First-principles data

AlGa3N4 in No. 166 by DFT-PBEsol => volume 9.1 Å³/atom
Co2ScSn in No. 225, (001) in-plane biaxial strain of +1.5% by MS1 => volume 15.3 Å³/atom; vs measured: unstrained Co2ScSn (Fm-3m): volume 14.81 Å³/atom (diffraction)
CuGa2Pd in No. 225 by DFT-PBEsol => volume 13.8 Å³/atom
Ag2S4SiZn in No. 7, ε_[001] = -3%, uniaxial by DFT-HSE06 => volume 21.0 Å³/atom
AlB3P4 in No. 8, (010) in-plane biaxial strain of +0.8% by DFT-r2SCAN => volume 13.9 Å³/atom
Rh2ScZr in No. 225 by DFT-HSE06 => volume 17.0 Å³/atom
Sc3Zn in No. 139 by AM05 => volume 20.5 Å³/atom
AuIn2Pd in No. 123, 10 GPa by DFT-PBEsol => volume 17.1 Å³/atom